First-principles data

Formula & Space group & Case & lab value & Theory & Remark & Result \\
\hline
Mo$_3$W$_2$ & C2/m, no. 12 & - & - & PBE & - & theoretical band gap 0.00 eV \\
wurtzite CdTe & P63mc & started as wurtzite & CdTe (F-43m): volume = 34.01 Å³/atom (diffraction) & WC & - & volume 33.9 Å³ per atom \\
NiCo$_2$MnB$_4$ & Pm, no. 6 & - & - & PBEsol & - & formation energy -0.45 eV per atom \\
ZnGa$_3$ & Pm$\bar{3}$m, no. 221 & - & - & SevenNet-l3i5 (machine-learned potential) & without LO-TO splitting & highest zone-center phonon 114 cm⁻¹ \\
TeCl2 & P42/mnm & - & - & LDA & - & electron effective mass 0.57 electron masses \\
FeMgF$_4$ & Cmmm, no. 65 & - & - & PBE & - & density of states within about 0.2 eV of the Fermi level 0.576 states/eV per atom; spin polarisation near the Fermi level -100 %; largest spin moment on one atom 3.679 μB \\
Ni$_6$Co$_{10}$ZrLa$_2$ & R3m, no. 160 & - & - & PBE & - & formation energy -0.12 eV per atom \\
Ti$_3$NbC$_2$Si$_2$ & Pmm2, no. 25 & (010)-plane biaxial strain: +1% & - & r2SCAN+rVV10 & - & theoretical band gap 0.00 eV \\
Bi2Te3 & - & sheet & - & optB88-vdW & - & electron affinity 4.56 eV \\
MoCrO$_6$ & P2$_1$/m, no. 11 & -2.25% biaxial strain parallel to (001), zero out-of-plane strain & - & rev-vdW-DF2 & - & electron effective mass 1.30 electron masses \\
AuIn$_2$Sb$_3$ & P$\bar{3}$m1, no. 164 & - & - & PBEsol & - & volume 26.0 Å³ per atom \\
TiWO$_4$ & Cmmm, no. 65 & - & - & PBEsol & - & density of states within about 0.2 eV of the Fermi level 0.616 states/eV per atom \\
SnPb$_4$S$_4$Se & R3m, no. 160 & (11$\bar{2}$0)-plane biaxial strain: -2.4% & - & PBE & - & volume 26.4 Å³ per atom \\
GeGa2Te4 & R-3m & - & - & r2SCAN+D3(BJ) & - & density 6.308 g/cm³; mean distance to the nearest neighbour 2.742 Å; lattice constant a 3.936 Å; lattice constant c 42.53 Å; mean distance from the Ga site to its 3 nearest neighbours 2.681 Å \\
SnZrPb$_2$O$_6$ & P4/mmm, no. 123 & - & - & revTPSS & - & theoretical smallest direct gap 2.379 eV \\
ZrTaSi2 & P21/m & -2.4% uniaxial strain along [001], other dimensions held & - & PBE & - & theoretical band gap 0.00 eV \\